cubic AlInO3 in No. 221 by r²SCAN → computed E_g 0.00 eV
orthorhombic Al3GaSr in No. 65 by PBE+D3(BJ) → computed E_g 0.00 eV
Y2Sc2InN5 in R3m by LDA → computed E_g 0.48 eV
cubic niobium nitride, at 8 GPa by WC → computed E_g 0.00 eV; vs experimental value: NbN (Fm-3m) at ambient pressure: band gap 0 eV (a metal, no gap)
tetragonal As4Ca2GeTi in No. 82 by PBE+rVV10L → computed E_g 0.00 eV
orthorhombic GeSn in No. 51, +1.6% uniaxial strain along [100] by PBEsol → computed E_g 0.00 eV
rock-salt potassium chloride by HSE06@PBE → computed E_g 6.33 eV; vs experimental value: band gap 8.5 eV (NaCl type)
orthorhombic Pb2S6ScTa in No. 53 by LDA (remark: doubtful: the gap is so narrow that the bands may be crossed or inverted) → computed E_g 0.03 eV
tetragonal O5SnW in No. 107, at 6 GPa by B3LYP → computed E_g 3.85 eV
rhombohedral AsIn7P6 in No. 160 by PBE+D3(BJ) → computed E_g 0.33 eV
tetragonal As2GaIn in No. 123 by PBEsol → computed E_g 0.00 eV; vs experimental value: Ga0.5In0.5As (alloy, F-43m): band gap 0.81 eV
MgZn2-type CaLi2, on the lattice of CaMg2 by PBEsol → computed E_g 0.00 eV